DFT results

1. NbAu2 [P6/mmm]: r²SCAN+D3 unit-cell parameter a 4.637 angstrom, lattice parameter c 2.729 angstrom [experimental value: a = 4.61, c = 2.72 Å (diffraction)]
2. tungsten tetrachloride oxide [I4]: B3LYP (remark: it relaxed far from the starting structure) unit-cell parameter a 11.794 angstrom, lattice parameter c 4.068 angstrom [experimental value: a = 8.48, c = 3.99 Å]
3. lithium azide [C2/m]: LAK unit-cell parameter a 5.546 angstrom, b lattice parameter 3.302 angstrom, lattice parameter c 4.843 angstrom, unit-cell angle β 104.64 degrees [experimental value: a = 5.627, b = 3.319, c = 4.979 Å (on the paper's own axes)]
4. iron thiophosphate [C2/m]: HSE06+D3 (remark: D3 may have made this false) unit-cell parameter a 5.874 angstrom, b lattice parameter 10.192 angstrom, lattice parameter c 6.553 angstrom, unit-cell angle β 107.36 degrees [experimental value: a = 5.94, b = 10.26 Å (on the paper's own axes)]
5. Li2Pt3B [P4_332]: SCAN unit-cell parameter a 6.735 angstrom [experimental value: a = 6.755 Å]
6. beta-Na2S2 [P63/mmc]: MS2 unit-cell parameter a 4.439 angstrom, lattice parameter c 10.199 angstrom [experimental value: a = 4.494, c = 10.228 Å (X-ray rotation and powder photographs)]
7. NaCl-type lanthanum monoantimonide: MS2 unit-cell parameter a 6.496 angstrom [experimental value: a = 6.48 Å (NaCl type (B1))]
8. dilithium oxide [Fm-3m]: DFT-r2SCAN unit-cell parameter a 4.584 angstrom [experimental value: a = 4.61 Å (fluorite)]
9. hcp elemental thallium: BEEF-vdW unit-cell parameter a 3.663 angstrom, lattice parameter c 5.738 angstrom [experimental value: a = 3.46, c = 5.52 Å (hcp, 298 K)]
10. elemental lead [Fm-3m]: r²SCANh unit-cell parameter a 4.978 angstrom [experimental value: a = 4.95 Å (cF4, 298 K)]
11. sodium trifluoromanganate [Pnma]: vdW-DF-cx unit-cell parameter a 5.784 angstrom, b lattice parameter 8.009 angstrom, lattice parameter c 5.541 angstrom [experimental value: a = 5.747, b = 8.004, c = 5.548 Å (diffraction, on the paper's own axes)]
12. hcp chromium(I) hydride: DFT-HSE06 unit-cell parameter a 2.924 angstrom, lattice parameter c 4.746 angstrom [experimental value: a = 2.719, c = 4.433 Å (powder, 8 K, neutron diffraction)]